At the r2SCAN+rVV10 level, HCdOF (Pmn2$_1$) shows a volume of 11.3 Å³/atom.

According to MACE-MPA-0 (machine-learned potential), Se substituting for Cd in wurtzite CdTe (P63mc) (1 in 18) has a substitution energy of 2.11 eV.

According to BEEF-vdW, a substitutional Zr impurity at the Mg site (4-fold site) in Mg$_2$Mo$_3$O$_8$ (P6$_3$mc) (1 in 4) (remark: doubtful: this method may have relaxed the cell to another structure than the given one) has a substitution energy of 0.11 eV.

At the DD-r2SCANH level, a neutral As vacancy in Rb$_2$GeAs$_2$ (Ibam) (30-atom cell) shows a calculated widest gap near the Fermi level of 1.270 eV, a calculated gap between filled and empty levels of 1.270 eV, a net spin moment of the cell of 1 μB and a largest spin moment on one atom of 0.176 μB.

At the SevenNet-0 (machine-learned potential) level, LaAgCuGe$_2$ (I$\bar{4}$m2) shows an elastic constant C44 of 27.11 GPa, a Poisson's ratio (Hill average) of 0.363, a longitudinal speed of sound in a polycrystal of 3.932 km/s, a transverse speed of sound in a polycrystal of 1.822 km/s and an elastic Debye temperature of 225.2 K.

At the LDA level, the (10-10) surface of Mg4AuZn3 (R-3m) (4.0 Å film) (remark: doubtful) shows a density of states within about 0.2 eV of the Fermi level of 0.412 states/eV per atom.

At the PET-MAD-S 1.6 (machine-learned potential) level, a substitutional Ta impurity at the Sc site (3-fold site) in Sc$_4$InN$_3$ (P6$_3$/mmc) (1 in 24) shows a substitution energy of 1.69 eV.

At the PBEsol level, a (100)-oriented surface of BaAu$_2$P$_4$ (Fddd) (4.9 Å film) shows a mean distance to the nearest neighbour of 2.382 Å, a distance between the film's outermost nuclei of 3.372 Å and a shortest distance between two atoms of 2.157 Å.

At the PBEsol level, a neutral Sn self-interstitial in KNaSn$_2$Cl$_6$ (R3) (30-atom cell) shows a largest shift of a host atom of 1.540 Å.

According to TM, a neutral N vacancy (next to 6 Sc) in ScInN$_2$ (Pmmm) (24-atom cell, from the pure elements) (remark: doubtful: it includes the strain energy of another functional's geometry) has a formation energy of 4.39 eV.

According to r2SCAN, YbIr2 (Fd-3m) (remark: doubtful: two programs disagree under PBEsol) has a volume of 17.4 Å³/atom. Experimentally, YbIr2 (Fd-3m) has a volume of 17.42 Å³/atom (diffraction).

According to HISS+SOC, Ta2Pt2SiGe (Pmn21) has a calculated band gap of 0.00 eV.

At the mBEEF level, a neutral P vacancy in Zr$_5$Sb$_3$P (P6$_3$/mcm) (36-atom cell) shows a density of states within about 0.4 eV of the Fermi level of 0.539 states/eV per atom.

According to MEAM (force field), CrCo (Pmma) has a volume of 11.3 Å³/atom.

According to r2SCAN, a (100)-oriented surface of HfRu$_2$Si$_2$ (I4/mmm) (6.1 Å film) has a surface energy of 2.50 J/m2.

According to r2SCAN+D3(BJ)-ATM, a (001)-oriented surface of CuZrF$_6$ (C2/m) (12.4 Å film) has a net magnetic moment of 0.12 μB/atom.

According to HSE06, a substitutional Ru impurity at the Mg site in MgSiO$_3$ post-perovskite (Cmcm) (1 in 12) has a lattice constant a of 2.677 Å, a lattice constant b of 9.169 Å, a lattice constant c of 6.680 Å, a mean distance from the doped site to its 8 nearest neighbours of 2.278 Å and a change in volume per atom of 1.358 %.

According to r2SCAN, a neutral Mg vacancy (site 3 of 5) in Mg14InGa (P4/mmm) (64-atom cell) (remark: doubtful) has a density of states within about 0.4 eV of the Fermi level of 0.350 states/eV per atom.

According to HSE06, a substitutional Si impurity at the Al site (site 3 of 4) in NiCu$_3$Al$_2$ (P3m1) (25% Si) (remark: doubtful: the cells may be in different spin or electronic states, so their differences needn't come from the stated change) has a density of states within about 0.4 eV of the Fermi level of 0.271 states/eV per atom and a net spin moment of the cell of 0.992 μB.

According to r2SCAN, a substitutional Pb impurity at the Sn site in ZnSnBi$_2$ (I$\bar{4}$2d) (1 in 8) has a lattice constant a of 6.518 Å, a lattice constant c of 13.14 Å, a mean distance from the doped site to its 4 nearest neighbours of 3.002 Å and a change in volume per atom of 0.502 %.

According to MACE-MPA-0+D3(BJ) (machine-learned potential), AlBiTaNbO$_8$ (P2) has a formation energy of -2.62 eV/atom.

At the PBEsol level, B$_5$As$_3$Sb$_2$ (C2) (remark: doubtful) shows a mean electron effective mass of 0.29 m_e.

At the HSE06 level, a (010)-oriented surface of La$_6$PSb$_5$ (C2/m) (13.5 Å film) shows a work function of 3.76 eV.

At the TASK level, a sheet of Te2Se (P63mc) (1 layer) shows a mean electron effective mass of 0.14 m_e.

At the optB88-vdW level, a substitutional Pt impurity at the W site (next to 6 Se) in W$_3$MoSe$_3$Te$_5$ (P3m1) (1 in 9) (remark: doubtful: the moment doesn't fit the electron count, so bands are partly filled on this k-mesh) shows a net spin moment of the cell of 1.005 μB and a largest spin moment on one atom of 0.392 μB.

According to HSE06, a neutral Zn vacancy (next to 5 Ni, 8 Zn and 1 Zr) in ZrNi5Zn7 (C2) (26-atom cell) has a density of states within about 0.4 eV of the Fermi level of 0.404 states/eV per atom.

At the HSE06 level, a neutral Ga vacancy (site 5 of 5) in Ga$_5$Al$_2$As$_6$Sb (R3m) (42-atom cell) (remark: doubtful) shows a net spin moment of the cell of 1 μB and a largest spin moment on one atom of 0.195 μB.

At the PBEsol level, a (100)-oriented surface of ZrCoSi (Pnma) (9.6 Å film) shows a surface energy of 2.55 J/m2.

At the r2SCAN level, a neutral Ni self-interstitial in KNiRhCl$_6$ (P312) (27-atom cell, from the pure elements) (remark: doubtful: it includes the strain energy of another functional's geometry) shows a formation energy of 2.15 eV.

According to r2SCAN, a (11$\bar{2}$0)-oriented surface of InGa$_2$BAs$_4$ (R3m) (3.9 Å film) has a mean distance to the nearest neighbour of 2.267 Å, a distance between the film's outermost nuclei of 2.773 Å and a shortest distance between two atoms of 1.989 Å.

According to HSE06, the (001) surface of Ti2Ga (Cmcm) (9.1 Å film) has a work function of 4.33 eV.

According to PBEsol, a (111)-oriented surface of Cs$_2$ThCl$_6$ (Fm$\bar{3}$m) (18.5 Å film) has an electron affinity of 2.16 eV.